Compound & Space group & System & Functional & Remark & Result & experiment \\
\hline
Li$_2$BF$_5$ & I4$_1$/amd & - & PBEsol0 & - & theoretical widest gap in the density of states around E$_F$ 10.76 eV; theoretical highest occupied to lowest unoccupied eigenvalue gap 10.76 eV & - \\
Ag$_4$Cd$_2$Sn$_2$Te$_7$Se & Cm & far pair & hybrid DFT (HSE06) & - & theoretical widest gap in the density of states around E$_F$ 0.578 eV; theoretical highest occupied to lowest unoccupied eigenvalue gap 0.578 eV; pair interaction energy (negative = attractive) -0.019 eV & - \\
Na2AcYS4 & P2/m & - & DD-r²SCANH & - & theoretical widest gap in the density of states around E$_F$ 4.177 eV; theoretical highest occupied to lowest unoccupied eigenvalue gap 4.177 eV & - \\
Cd$_6$SSe$_2$Te$_3$ & Cm & Hg at the Cd position (site 5 of 6), 1 in 18 & SG4 & - & theoretical widest gap in the density of states around E$_F$ 0.203 eV; theoretical highest occupied to lowest unoccupied eigenvalue gap 0.203 eV & - \\
Ge$_3$N$_4$ & I4$_1$/amd & - & BLYP & - & theoretical widest gap in the density of states around E$_F$ 2.201 eV; theoretical highest occupied to lowest unoccupied eigenvalue gap 2.201 eV & - \\
indium gallium aluminum antimonide InGa$_2$Al$_3$Sb$_6$ & Pm & Pb at the Ga position (site 1 of 2), 1 in 8 & hybrid DFT (HSE06) & - & theoretical widest gap in the density of states around E$_F$ 0.791 eV; theoretical highest occupied to lowest unoccupied eigenvalue gap 0.000 eV & - \\
Ga$_2$AlPAs$_2$ & P3m1 & neutral As vacancy (site 3 of 4), 48-atom cell & DFT (r2SCAN) & doubtful & theoretical widest gap in the density of states around E$_F$ 0.288 eV & - \\
Ag$_2$VAsO$_6$ & P-1 & Ti at the As position, 1 in 4 & DFT (r2SCAN) & doubtful: the cells may be in different spin or electronic states, so their differences needn't come from the stated change & theoretical widest gap in the density of states around E$_F$ 1.680 eV; theoretical highest occupied to lowest unoccupied eigenvalue gap 0.000 eV & - \\
CuInHfSe4 & Imma & Cd substituting for Cu, 1 in 4 & DFT (r2SCAN) & - & theoretical widest gap in the density of states around E$_F$ 0.317 eV; theoretical highest occupied to lowest unoccupied eigenvalue gap 0.000 eV & - \\
scheelite-type LuVO4 & I41/a & Se substituting for O, 12.5% Se & mTASK & - & theoretical widest gap in the density of states around E$_F$ 2.021 eV; theoretical highest occupied to lowest unoccupied eigenvalue gap 2.021 eV & undoped LuVO4 (I41/amd): band gap 3.79 eV (normal-incidence reflectance maximum) \\
HSbS2 & P-1 & neutral Sb vacancy, 32-atom cell & HSE06+D3(BJ) & doubtful & theoretical widest gap in the density of states around E$_F$ 0.693 eV & - \\
Sr$_2$GeO$_4$ & P2$_1$/c & Pt at the Ge position, 1 in 4 & hybrid DFT (HSE06) & - & theoretical widest gap in the density of states around E$_F$ 1.977 eV; theoretical highest occupied to lowest unoccupied eigenvalue gap 1.715 eV; cell spin magnetic moment 2 μ_B; max. atomic spin moment m$_s$ 0.798 μ_B & - \\